Crystal, Space group, System, measured, Theory, Result
rhombohedral Mg2Zn2SSe3, "R3m, No. 160", -, -, PET-OMAD-S (machine-learned potential), formation energy from the elements -0.95 eV per atom
ferroelectric perovskite CdTiO3, "Pna21, No. 33", -1.5% biaxial strain in the (010) plane, unstrained CdTiO3 (Pna21): volume = 11.03 Å³/atom (diffraction), PET-OMat-S (machine-learned potential), cell volume per atom 11.3 A^3/atom
cubic CuBC4N4, "P-43m, No. 215", -, -, v2-sregTM, calculated lowest direct band-gap energy E_dir 3.386 eV
monoclinic Fe4CoSe8, "C2/m, No. 12", -, -, r²SCAN, mean distance between the iron site and the 6 closest atoms 2.467 Å
monoclinic ordered Ti0.5Zr0.5O2, "C2/m, No. 12", "+3% uniaxial strain along [001], other dimensions held", "unstrained Ti0.5Zr0.5O2 (alloy, Pbcn): band gap = 3.65 eV (diffuse reflectance at room temperature)", HSE06, calculated band-gap energy 4.64 eV
Zr2VAl3, R-3m, spins alternating (10-10) planes, -, HSE06, magnetization M 0.00 μB per atom
K2TeBrCl5, I4mm, -, -, r²SCAN, cell volume per atom 30.2 A^3/atom
Co3Al, P4/mmm, -, -, HSE03, magnetization M 1.32 μB per atom
orthorhombic Pd4Cu3Ag2, "Immm, No. 71", -, -, PBEsol, electronic density of states near the Fermi level (within about 0.2 eV) 0.506 states/eV per atom
CdAc2O4, I4/mmm, on the lattice of MgAc2O4, -, PBEsol, electronic density of states near the Fermi level (within about 0.2 eV) 0.070 states/eV per atom; Hill-averaged shear modulus GH 64.87 GPa; isotropic Young's modulus in the Voigt–Reuss–Hill (VRH) scheme 177.3 GPa; elastic modulus C11 392.6 GPa; elastic modulus C12 128.7 GPa; elastic modulus C13 150.2 GPa
tetragonal TiCr5Ga2, "P-4m2, No. 115", -, -, PET-OMat-S (machine-learned potential), min. optical phonon freq. at Γ (imag. as negative) 115.6 cm^-1
Al2PSb, I-42d, -1.6% uniaxial strain along [100], -, MS1, hole effective mass mh* harmonically averaged over directions 0.475 m_e